Simulation summary

ZnAg2O2 [#14], -1% biaxial strain in the (100) plane
functional: PBE
distance from oxygen to the furthest atom in its first coordination sphere: 2.244 angstrom
strain component in the direction normal to (100): 1.320 %

Ba2ScMn3O8 [P4/mmm]
functional: PBE+U
highest spin magnetic moment among all atomic sites: 4.120 Bohr magnetons

manganese monoxide (MnO) [#166]
functional: r2SCAN
highest spin magnetic moment among all atomic sites: 4.430 Bohr magnetons
measured: ordered moment 4.61 μB (for Mn, 2 K, neutron powder diffraction)

NbLiSO [#25], -2.4% uniaxial strain along [100]
functional: r2SCAN
density of states within about 0.2 eV of the Fermi energy: 0.279 states/eV per atom
Fermi-surface average of vF: 2.885 10⁵ m/s

Sr2PbTiO6 [P4mm]
functional: LDA
remark: doubtful: it relaxed to a cell whose proportions differ from the given one's by over 8%
mean atomic volume: 13.6 A^3/atom

ordered GaP0.5As0.5 [#156], -1.5% biaxial strain in the (0001) plane
functional: LDA
mean atomic volume: 20.4 A^3/atom

ordered InP0.8As0.2 [#44]
functional: PBE
ΔHf: -0.23 eV/atom

W2Hf2C3 [#166], +1.5% uniaxial strain along [0001]
functional: PBE
computed electronic band gap: 0.00 eV

ordered ScVGe0.5Si0.5 [#99], -2% uniaxial strain along [100]
functional: PET-OMat-S (machine-learned potential)
mean atomic volume: 16.9 A^3/atom

Ga5BAs6 [#156], -1.5% biaxial strain in the (10-10) plane
functional: SevenNet-l3i5 (machine-learned potential)
mean atomic volume: 21.7 A^3/atom

SnSiO4 [Cmmm], +1.6% biaxial strain in the (100) plane
functional: LDA
computed electronic band gap: 2.16 eV

InAg4Y [#216], on the lattice of YCu4In
functional: LDA
mean nearest-neighbour (NN) spacing: 2.634 angstrom
mean distance between the silver site and the 6 closest atoms: 2.493 angstrom